Compound & Space group & System & Theory & Remark & Result & experimental value \\
\hline
cubic BAs & F4̄3m & biaxially strained by -2.4% in the (001) plane & r2SCAN & - & hole mass (harmonic mean over directions) 0.214 m_e; energy relative to the unstrained cell 17.65 meV/atom; mean in-plane stress, positive in tension -8.651 GPa & - \\
AuIn2 & Fm-3m & +0.8% biaxial strain in the (001) plane & LDA & - & density of states within about 0.2 eV of the Fermi level 0.341 states/eV per atom; mean Fermi velocity 11.53 10⁵ m/s & - \\
cubic GaAs & - & under biaxial strain of +3% in the (111) plane, other dimensions fixed & GW (G0W0 from PBE) & doubtful: the gap is so narrow that the bands may be crossed or inverted & calculated smallest direct gap 0.202 eV & unstrained GaAs (zincblende, F-43m): band gap 1.43 eV \\
LiBaAs & P-6m2 & - & PET-OMAD-S (machine-learned potential) & - & volume 26.3 Å³/atom & - \\
trigonal GaAlScN₃ & P3m1 & - & PBEsol & - & bulk modulus 232 GPa & - \\
cubic GaLi & Fd3̄m & - & r2SCAN & doubtful & density of states within about 0.2 eV of the Fermi level 0.080 states/eV per atom & - \\
hexagonal ScLaO₃ & P6̄m2 & - & PBEsol & - & calculated smallest direct gap 1.921 eV & ScLaO3 (Pnma): band gap 6.0 eV (onset of optical conductivity) \\
cubic Cu & Fm3̄m & - & PBEsol & - & lattice constant a 3.562 Å; density 9.337 g/cm³; mean distance to the nearest neighbour 2.519 Å; shortest distance from Cu to its first shell of neighbours 2.519 Å; longest distance from Cu to its first shell of neighbours 2.519 Å & a = 3.616 Å (fcc), density 8960 kg/m³, or 8.96 g/cm³ (at STP) \\
cubic ordered Mg₀.₂₅Zn₀.₇₅S & P4̄3m & - & GLLB-SC & - & calculated band gap 4.12 eV & Mg0.25Zn0.75S (alloy, P63mc): band gap 3.95 eV (film, 300 K, optical transmission) \\
rock-salt KCl & - & pressure: 8 GPa & PBEsol & - & bulk modulus 54 GPa & KCl (sylvite, Fm-3m) at ambient pressure: bulk modulus 17 GPa (298 K) \\
zinc-blende ZnO & - & biaxially strained by +1% in the (111) plane & PBEsol & - & volume 11.9 Å³/atom & unstrained ZnO (P63mc): volume 11.90 Å³/atom (293 K, diffraction) \\
tetragonal ordered ZnS₀.₅Te₀.₅ & P4̄m2 & biaxially strained by +3% in the (001) plane & LAK & - & volume 25.7 Å³/atom & - \\
rhombohedral NaN₃ & - & pressure: 7.5 GPa & r2SCAN & - & volume 11.9 Å³/atom & - \\
NaCl-type NaI & - & - & PBE0@PBE & - & calculated smallest direct gap 5.411 eV & band gap 5.9 eV \\
rock-salt ScSb & Fm-3m & +1% biaxial strain in the (110) plane, other dimensions held & PBEsol & without LO-TO splitting & top optical phonon 216 cm-1 & - \\
trigonal Ga₃Ag₂ & P3̄m1 & - & PET-OMat-S (machine-learned potential) & - & lowest optical phonon at the zone centre (negative if imaginary) 47.19 cm⁻¹ & - \\